r2SCAN gives Ga3AlO3 (P63/mmc) an enthalpy of formation of -1.72 eV atom⁻¹.

r2SCAN+rVV10 gives rhombohedral cobalt(II) sulfide (#160) (no spin) a D_calc of 5.85 g/cm³, an atomisation energy per atom of 4.42 eV atom⁻¹ and a DOS(EF) of 0.661 per eV per atom. Experimentally, CoS (P63/mmc) has a density of 5.95 g/cm³ and a cohesive energy of 805 kJ/mol (heats of formation).

r2SCAN predicts that tetragonal MgSmBa₂N₃ (#123) has a V/N of 20.9 Å³ per atom.

r2SCAN gives triclinic sodium niobate (#2) a V/N of 16.5 Å³ per atom. Experimentally, NaNbO3 (Pbcm) has a volume of 11.89 Å³/atom (diffraction).